| crystal | symmetry | system | functional | result | experiment |
|---|---|---|---|---|---|
| SiGe | R-3m | [11-20] axis strained by +2%, remaining dimensions unchanged | GFN1-xTB (tight binding) | lowest zone-center optical phonon frequency (negative if imaginary) 66.18 cm-1 | - |
| TaWAs2Cl2 | P-6m2 | - | PBE+D3(BJ) | lowest zone-center optical phonon frequency (negative if imaginary) 23.97 cm-1 | - |
| LiH | Fm-3m | -1% equibiaxial strain in (001) | GGA-PBEsol | lowest zone-center optical phonon frequency (negative if imaginary) 592.6 cm-1; average ε_∞ 4.734; polarization-averaged long-wavelength refractive index 2.176; optical birefringence (extraordinary minus ordinary) 0.026 | unstrained LiH (Fm-3m): refractive index 1.9 (prism indices at 436-589 nm extrapolated to infinite wavelength); unstrained LiH (NaCl type, Fm-3m): electronic permittivity 3.6 (infrared reflectivity oscillator fit) |
| AlInN2 | P3m1 | P = 4.5 GPa | GGA-PBE | lowest zone-center optical phonon frequency (negative if imaginary) 141.2 cm-1 | - |
| AlInSb2 | P-4m2 | - | revPBE | lowest zone-center optical phonon frequency (negative if imaginary) 51.47 cm-1 | - |
| Cd2AsCl | P3m1 | uniaxial [0001] strain of +2% | GGA-PBEsol | lowest zone-center optical phonon frequency (negative if imaginary) 29.70 cm-1 | - |
| LiNbO3-type MgSiO3 | - | - | rigid-ion Morse (force field) | lowest zone-center optical phonon frequency (negative if imaginary) 200.7 cm-1 | - |
| cubic SnSrO3 | - | - | GGA-PBEsol | lowest zone-center optical phonon frequency (negative if imaginary) 60.69 cm-1; average ε_∞ 4.304; polarization-averaged long-wavelength refractive index 2.075; optical birefringence (extraordinary minus ordinary) 0.000 | - |
| MgGeO2 | P4/nmm | - | rev-vdW-DF2 | lowest zone-center optical phonon frequency (negative if imaginary) -169.5 cm-1 | - |
| ScInNa2O4 | P-3m1 | - | MACE-MPA-0 (machine-learned potential) | lowest zone-center optical phonon frequency (negative if imaginary) -96.84 cm-1 | - |
| Hf2PbBaO6 | I-42m | - | SevenNet-0 (machine-learned potential) | lowest zone-center optical phonon frequency (negative if imaginary) -61.75 cm-1 | - |
| 4H-Ag | P63/mmc | +1.5% uniaxial strain along [1-100], other dimensions held | EAM (force field) | lowest zone-center optical phonon frequency (negative if imaginary) 48.12 cm-1 | - |
| ilmenite TiCdO3 | R-3 | - | GGA-PBE | lowest zone-center optical phonon frequency (negative if imaginary) 104.9 cm-1; average ε_∞ 5.698; polarization-averaged long-wavelength refractive index 2.387; optical birefringence (extraordinary minus ordinary) -0.165 | - |
| CaTaFe4 | F-43m | - | MACE-MPA-0 (machine-learned potential) | lowest zone-center optical phonon frequency (negative if imaginary) 101.2 cm-1 | - |
| Mo4Se7Te | Cm | - | PET-OMat-S+D3(BJ) (machine-learned potential) | lowest zone-center optical phonon frequency (negative if imaginary) 25.00 cm-1 | - |
| MnLi6O4 | P63mc | - | PET-OMat-S (machine-learned potential) | lowest zone-center optical phonon frequency (negative if imaginary) -172.1 cm-1 | - |
| Al2AgCo | P4/mmm | - | GGA-PBEsol | lowest zone-center optical phonon frequency (negative if imaginary) 90.53 cm-1 | - |
| AgCuAl2 | P-6m2 | - | GGA-PBEsol | lowest zone-center optical phonon frequency (negative if imaginary) 73.08 cm-1 | - |
| SnHfO4 | P-421m | - | GGA-PBEsol | lowest zone-center optical phonon frequency (negative if imaginary) 97.01 cm-1; average ε_∞ 4.588; polarization-averaged long-wavelength refractive index 2.142; optical birefringence (extraordinary minus ordinary) 0.122 | - |
| Ge3C | P3m1 | - | PET-OMAD-S (machine-learned potential) | lowest zone-center optical phonon frequency (negative if imaginary) 32.02 cm-1 | - |
| Al10MoNb | P312 | - | PET-OMat-S (machine-learned potential) | lowest zone-center optical phonon frequency (negative if imaginary) 152.0 cm-1 | - |
| AlScN2 | R-3m | +1% equibiaxial strain in (11-20) | PET-OMat-S (machine-learned potential) | lowest zone-center optical phonon frequency (negative if imaginary) 190.6 cm-1 | - |
| Cu3Pt7 | C2 | - | EAM (force field) | lowest zone-center optical phonon frequency (negative if imaginary) 61.91 cm-1 | - |
| Ba2HgCdO4 | P4/mmm | - | PET-OMat-S (machine-learned potential) | lowest zone-center optical phonon frequency (negative if imaginary) -63.42 cm-1 | - |
| InYN2 | P4/nmm | -0.75% equibiaxial strain in (001) | GGA-PBE | lowest zone-center optical phonon frequency (negative if imaginary) 94.37 cm-1 | - |
| W4Se7Te | P3m1 | -3.6% equibiaxial strain in (0001) | PBE+D3(BJ) | lowest zone-center optical phonon frequency (negative if imaginary) 19.13 cm-1 | - |
| WO3 | Pm-3m | [111] axis strained by +2.4%, remaining dimensions unchanged | GGA-PBEsol | lowest zone-center optical phonon frequency (negative if imaginary) -292.9 cm-1 | - |
| NbHfN2 | P-6m2 | - | r2SCAN meta-GGA | lowest zone-center optical phonon frequency (negative if imaginary) 133.7 cm-1 | - |
| Al2GaAs3 | P3m1 | (0001)-plane biaxial strain: +2.4%, cell clamped out of plane | r2SCAN meta-GGA | lowest zone-center optical phonon frequency (negative if imaginary) 65.73 cm-1 | - |
| Te | P3121 | - | r2SCAN meta-GGA | lowest zone-center optical phonon frequency (negative if imaginary) 83.87 cm-1 | - |
| scheelite-type ZrSiO4 | - | -1% equibiaxial strain in (100) | GGA-PBEsol | lowest zone-center optical phonon frequency (negative if imaginary) 201.3 cm-1; average ε_∞ 4.586; polarization-averaged long-wavelength refractive index 2.142 | unstrained ZrSiO4 (phase not stated): electronic permittivity 3.8 (from refractive index squared); unstrained ZrSiO4 (zircon, I41/amd): refractive index 1.95 (average) |
| Ga2Sr | P6/mmm | uniaxial [1-100] strain of -1.5% | GGA-PBEsol | lowest zone-center optical phonon frequency (negative if imaginary) 70.07 cm-1 | - |